Computed values

1. Al1 Mo1 Ru2 (space group Fm-3m, no. 225): LDA lowest zone-centre optic mode frequency (negative when imaginary) 152.7 1/cm
2. Co2 Te3 (space group R-3, no. 148): LDA (remark: doubtful) volume 19.4 Å^3/atom
3. h-MgO (space group P63/mmc): GW (G0W0@PBE) theoretical energy band gap 5.52 eV; vs expt.: MgO (rocksalt, Fm-3m): band gap 7.5 eV (direct)
4. Ga3PAs2 (space group I-4m2): PET-OMAD-S (machine-learned potential) volume 21.8 Å^3/atom
5. cubic germanium(II) sulfide (space group Fm-3m, no. 225): PBEsol longitudinal sound velocity v_l (polycrystalline) 5.612 km s⁻¹, transverse acoustic velocity v_T in polycrystalline form 3.434 km s⁻¹, Θ_D (elastic) 422.9 K
6. Cl8 Ti1 Zr1 (space group P2, no. 3): r²SCAN+D3(BJ) cell length a 6.071 angstrom, lattice parameter b 7.259 angstrom, lattice parameter c 6.194 angstrom, ρ 2.710 g cm⁻³, mean nearest-neighbour distance 2.323 angstrom, angle between the a and c axes of the conventional cell 108.4 °
7. B5 P6 Sc1 (space group P-62m, no. 189): PET-OMAD-S (machine-learned potential) (remark: doubtful: it includes the strain energy of another functional's geometry) formation energy 0.20 eV per atom
8. Al₂TiO₅ (aluminium titanate) (space group Cmc2₁, no. 36), +3% [010] uniaxial strain: PET-MAD-S 1.6 (machine-learned potential) volume 10.4 Å^3/atom
9. Hf3VO8 (space group Immm): PET-OMat-S (machine-learned potential) lowest zone-centre optic mode frequency (negative when imaginary) 51.04 1/cm
10. Ga4 N3 Sb1 (space group Amm2, no. 38): PBEsol ρ 5.892 g cm⁻³, mean nearest-neighbour distance 2.028 angstrom, cell length a 3.253 angstrom, lattice parameter b 7.514 angstrom, lattice parameter c 10.21 angstrom, average nearest-neighbor distance at the 4-coordinate N site 2.071 angstrom
11. ZrN (zirconium mononitride) (space group P6₃/mmc, no. 194), -0.75% [11-20] uniaxial strain: LDA cell length a 3.146 angstrom, lattice parameter c 5.421 angstrom, ρ 7.556 g cm⁻³, mean nearest-neighbour distance 2.259 angstrom, smallest first-neighbour distance of zirconium 2.259 angstrom, distance from Zr to its farthest first-shell neighbor 2.270 angstrom; vs expt.: unstrained ZrN (cubic, Fm-3m): density 7.09 g/cm³ (298 K)
12. Cu5 O4 Tl3 (space group C2, no. 5): PBE electron effective mass m* 1.11 m_0
13. Ge3Si3N8 (space group P-6), +0.5% uniaxial strain along [0001]: PET-OMat-S (machine-learned potential) volume 11.6 Å^3/atom
14. Cs₂SnF₆ (cesium hexafluorostannate(IV)) (space group Fm-3m, no. 225): r²SCAN+D3(BJ) volume 20.7 Å^3/atom
15. Hf1 Mg2 O6 Sn1 (space group R3, no. 146): MACE-MPA-0 (machine-learned potential) shear modulus (VRH average) 75.17 GPa, Hill Young's modulus E_H 193.1 GPa, second-order elastic constant C11 273.2 GPa, second-order elastic constant C12 114.0 GPa, second-order elastic constant C13 83.08 GPa, second-order elastic constant C33 241.2 GPa
16. Ge1 Sc2 Se1 Te3 (space group R3m, no. 160): optB88-vdW theoretical energy band gap 0.00 eV
17. MnB₂ (manganese diboride) (space group P6/mmm, no. 191): r2SCAN (remark: not the ground state) density of electronic states g(E) within roughly 0.2 eV on either side of the Fermi level 0.339 states/eV per atom, avg. Fermi velocity v_F 4.649 10⁵ m/s, spin polarization around the Fermi energy 3.38 %, maximum local spin moment 2.117 μ_B; vs expt.: ordered moment 2.6 μB (powder, for Mn, neutron diffraction)
18. Cu1 In2 Ni1 (space group P2/m, no. 10): MACE-MPA-0 (machine-learned potential) formation energy -0.10 eV per atom
19. SiO₂ (silicon dioxide) (space group C2, no. 5), +1% equibiaxial strain in (001): PBE distance from O to its farthest first-shell neighbor 1.654 angstrom, (001) out-of-plane strain -0.779 %
20. β-gallium(II) selenide: LDA bulk modulus 34 GPa; vs expt.: GaSe (P-6m2): bulk modulus 28.6 GPa (the Reuss average, which is a lower bound, from measured elastic constants)
21. Ag1 Cu1 Zr4 (space group C2/m, no. 12), +0.75% equibiaxial strain in (010): PBEsol density of electronic states g(E) within roughly 0.2 eV on either side of the Fermi level 0.680 states/eV per atom, strain energy 1.153 meV atom⁻¹, average in-plane stress (σ_xx + σ_yy)/2 (tensile > 0) 1.324 GPa
22. Hf1 Mo1 S8 V2 (space group Cmmm, no. 65): PBE volume 19.3 Å^3/atom
23. In5 Sn1 (space group R32, no. 155), +1% equibiaxial strain in (0001): PBEsol (remark: doubtful) strain energy 0.535 meV atom⁻¹
24. In3 S1 Te2 (space group P-3m1, no. 164): MACE-MPA-0 (machine-learned potential) lowest zone-centre optic mode frequency (negative when imaginary) 51.22 1/cm
25. In1 Li1 O1 Te1 (space group Pmm2, no. 25), -2.25% equibiaxial strain in (001): PBE lowest zone-centre optic mode frequency (negative when imaginary) 58.23 1/cm
26. Bi1 Hf2 K1 O6 (space group Pmm2, no. 25), -1.5% [010] uniaxial strain: r2SCAN (remark: doubtful) directional harmonic mean hole mass ⟨1/m_h*⟩⁻¹ 1.706 m_0
27. Cu3Au-type NbIr₃, 7.5 GPa: RPBE density of electronic states g(E) within roughly 0.2 eV on either side of the Fermi level 0.389 states/eV per atom, avg. Fermi velocity v_F 6.185 10⁵ m/s
28. Cl1 H2 Na2 Sb1 (space group Pm, no. 6), 4 GPa: GLLB-SC directional harmonic mean hole mass ⟨1/m_h*⟩⁻¹ 0.836 m_0
29. B3 In1 N4 (space group P-43m, no. 215): MACE-MPA-0 (machine-learned potential) bulk modulus 229 GPa
30. CdBi2 (space group I4122): r2SCAN (remark: doubtful) density of electronic states g(E) within roughly 0.2 eV on either side of the Fermi level 0.089 states/eV per atom
31. Al1 Ga1 P2 (space group P-4m2, no. 115), 1.5 GPa: r2SCAN cell length a 3.846 angstrom, lattice parameter c 5.433 angstrom, ρ 3.278 g cm⁻³, mean nearest-neighbour distance 2.354 angstrom, smallest first-neighbour distance of phosphorus 2.354 angstrom, distance from P to its farthest first-shell neighbor 2.354 angstrom
32. Pb3 S2 Se1 (space group P-3m1, no. 164): PET-OMAD-S (machine-learned potential) volume 26.6 Å^3/atom